formula, symmetry, system, functional, V/N [Å3/atom], experiment
Na3AgIn4S8, R-3m, -, PBE, 21.1, -
Bi25O24Cl27, P1, spin polarization neglected, r2SCAN+rVV10, 21.9, -
LaPtSn, P63mc, -, r²SCAN, 25.1, LaPtSn (Pnma): volume 23.63 Å³/atom (diffraction)
FeSi-type RuSi, P213, -, r2SCAN+rVV10, 12.9, -